DFT results

KNiP3O9 (R3), +0.75% biaxial strain in the (11-20) plane
functional: DFT-PBE
c: 7.139 Å
density: 2.581 g/cm3
mean nearest-neighbor separation: 1.660 Å
shortest P–neighbor distance in the first coordination shell: 1.501 Å
longest P–neighbour distance in the first coordination sphere: 1.638 Å
strain component in the direction normal to (11-20): -0.345 %
expt.: unstrained KNiP3O9 (R3): a = 10.076, c = 6.962 Å (diffraction)

Ti2Mo2CN (I-4m2), +1.2% biaxial strain in the (100) plane
functional: DFT-PBE
c: 8.630 Å
density: 6.688 g/cm3
mean nearest-neighbor separation: 2.035 Å
shortest N–neighbor distance in the first coordination shell: 2.055 Å
longest N–neighbour distance in the first coordination sphere: 2.148 Å
strain component in the direction normal to (100): -0.675 %

Ti3Ta3Al2C4 (P3m1), +0.5% biaxial strain in the (10-10) plane
functional: DFT-PBE
c: 18.88 Å
density: 8.330 g/cm3
mean nearest-neighbor separation: 2.270 Å
shortest C–neighbor distance in the first coordination shell: 2.085 Å
longest C–neighbour distance in the first coordination sphere: 2.225 Å
strain component in the direction normal to (10-10): -0.279 %

GaAl2N3 (P3m1), -0.75% biaxial strain in the (10-10) plane
functional: DFT-PBEsol
c: 7.593 Å
density: 4.300 g/cm3
mean nearest-neighbor separation: 1.892 Å
shortest N–neighbor distance in the first coordination shell: 1.878 Å
longest N–neighbour distance in the first coordination sphere: 1.945 Å
strain component in the direction normal to (10-10): 0.477 %

TiVO3 (R-3), +2% biaxial strain in the (11-20) plane
functional: DFT-PBE
c: 14.34 Å
density: 4.614 g/cm3
mean nearest-neighbor separation: 1.963 Å
shortest V–neighbor distance in the first coordination shell: 2.067 Å
longest V–neighbour distance in the first coordination sphere: 2.102 Å
strain component in the direction normal to (11-20): -1.998 %

RuRh (R-3m), -1.5% biaxial strain in the (11-20) plane
functional: DFT (r2SCAN)
c: 13.02 Å
density: 12.66 g/cm3
mean nearest-neighbor separation: 2.651 Å
shortest Ru–neighbor distance in the first coordination shell: 2.651 Å
longest Ru–neighbour distance in the first coordination sphere: 2.700 Å
strain component in the direction normal to (11-20): 0.914 %

δ′-Ti2N, -1% biaxial strain in the (100) plane
functional: DFT-PBEsol
c: 8.693 Å
density: 4.980 g/cm3
mean nearest-neighbor separation: 2.024 Å
shortest N–neighbor distance in the first coordination shell: 2.024 Å
longest N–neighbour distance in the first coordination sphere: 2.073 Å
strain component in the direction normal to (100): 0.568 %
expt.: unstrained Ti2N (P42/mnm): density 4.913 g/cm³ (X-ray density); unstrained Ti2N (δ', I41/amd): a = 4.14, c = 8.805 Å (298 K, nominal composition, outside single-phase range)

TiNiSi2 (P4/mmm), +0.75% biaxial strain in the (010) plane
functional: DFT-PBEsol
c: 3.521 Å
density: 5.409 g/cm3
mean nearest-neighbor separation: 2.563 Å
shortest Ni–neighbor distance in the first coordination shell: 2.563 Å
longest Ni–neighbour distance in the first coordination sphere: 2.664 Å

Ba2ZrTiO6 (P4/mmm), -1.2% uniaxial strain along [100]
functional: DFT (LDA)
c: 4.091 Å
density: 6.378 g/cm3
mean nearest-neighbor separation: 2.153 Å
shortest Ti–neighbor distance in the first coordination shell: 1.948 Å
longest Ti–neighbour distance in the first coordination sphere: 2.046 Å
mean strain normal to the load axis: 0.306 %

Mn2CoAu (P4/mmm)
functional: DFT-PBEsol
remark: not the ground state; doubtful
c: 6.210 Å

CdSO4 (I-4)
functional: DFT-PBEsol
remark: doubtful
c: 7.619 Å

Li8SnO6 (R-3), +2% biaxial strain in the (10-10) plane
functional: DFT-PBEsol
c: 15.58 Å
density: 3.325 g/cm3
mean nearest-neighbor separation: 1.938 Å
shortest O–neighbor distance in the first coordination shell: 1.881 Å
longest O–neighbour distance in the first coordination sphere: 2.148 Å
strain component in the direction normal to (10-10): -1.188 %
expt.: unstrained Li8SnO6 (R-3): a = 5.464, c = 15.267 Å (diffraction)

LaScAl2O6 (P-3m1), +1% biaxial strain in the (10-10) plane
functional: DFT-PBE
c: 11.65 Å
density: 4.542 g/cm3
mean nearest-neighbor separation: 1.948 Å
shortest La–neighbor distance in the first coordination shell: 2.366 Å
longest La–neighbour distance in the first coordination sphere: 2.368 Å
strain component in the direction normal to (10-10): -1.218 %

hexagonal ZnS, +2% biaxial strain in the (10-10) plane
functional: DFT-PBE
c: 6.434 Å
density: 3.908 g/cm3
mean nearest-neighbor separation: 2.365 Å
shortest Zn–neighbor distance in the first coordination shell: 2.365 Å
longest Zn–neighbour distance in the first coordination sphere: 2.393 Å
strain component in the direction normal to (10-10): -1.496 %
expt.: unstrained ZnS (wurtzite 2H, P63mc): density 4.09 g/cm³ (X-ray density); unstrained ZnS (wurtzite, P63mc): a = 3.82, c = 6.25 Å

ZrTi2N3 (P-3m1), -3% biaxial strain in the (10-10) plane
functional: DFT-PBEsol
c: 7.266 Å
density: 6.499 g/cm3
mean nearest-neighbor separation: 2.106 Å
shortest N–neighbor distance in the first coordination shell: 2.086 Å
longest N–neighbour distance in the first coordination sphere: 2.226 Å
strain component in the direction normal to (10-10): 2.185 %

TlGaBi2 (P4/mmm), +1.6% uniaxial strain along [100]
functional: DFT-PBEsol
c: 4.995 Å
density: 10.36 g/cm3
mean nearest-neighbor separation: 3.333 Å
shortest Bi–neighbor distance in the first coordination shell: 3.333 Å
longest Bi–neighbour distance in the first coordination sphere: 3.460 Å
mean strain normal to the load axis: -0.883 %

MgZn4O5 (I-4m2), -4.5% biaxial strain in the (100) plane
functional: DFT-PBE
c: 21.95 Å
density: 5.167 g/cm3
mean nearest-neighbor separation: 1.971 Å
shortest Zn–neighbor distance in the first coordination shell: 1.978 Å
longest Zn–neighbour distance in the first coordination sphere: 1.985 Å
strain component in the direction normal to (100): 4.404 %

Mn2GaAl (Pmmm), no spin
functional: DFT-PBE
remark: doubtful
c: 5.783 Å

ScVZn2 (P4/mmm), spins alternating (100) planes
functional: DFT-PBEsol
c: 5.818 Å
density: 6.107 g/cm3
mean nearest-neighbor separation: 2.675 Å

BaFe2S4 (P6322), -1% uniaxial strain along [11-20]
functional: DFT-PBEsol
c: 11.02 Å
density: 3.659 g/cm3
mean nearest-neighbor separation: 2.320 Å
shortest Ba–neighbor distance in the first coordination shell: 3.305 Å
longest Ba–neighbour distance in the first coordination sphere: 3.470 Å
mean strain normal to the load axis: 0.299 %

Ba2SrTi3O9 (P4/mmm), -3% uniaxial strain along [100]
functional: DFT (r2SCAN)
c: 12.00 Å
density: 5.832 g/cm3
mean nearest-neighbor separation: 2.121 Å
shortest O–neighbor distance in the first coordination shell: 1.925 Å
longest O–neighbour distance in the first coordination sphere: 2.030 Å
mean strain normal to the load axis: 0.817 %

MgZnO2 (R-3m), +1% uniaxial strain along [1-100]
functional: DFT-PBEsol
c: 14.59 Å
density: 5.270 g/cm3
mean nearest-neighbor separation: 2.109 Å
shortest O–neighbor distance in the first coordination shell: 2.100 Å
longest O–neighbour distance in the first coordination sphere: 2.163 Å
mean strain normal to the load axis: -0.261 %

rhombohedral GeTe
functional: DFT-PBE
remark: doubtful
c: 10.93 Å
expt.: a = 4.16, c = 10.677 Å (powder XRD)

Cu3TaSe3S (R3m), +1.5% biaxial strain in the (11-20) plane
functional: DFT-PBEsol
c: 9.948 Å
density: 6.066 g/cm3
mean nearest-neighbor separation: 2.357 Å
shortest S–neighbor distance in the first coordination shell: 2.303 Å
longest S–neighbour distance in the first coordination sphere: 2.315 Å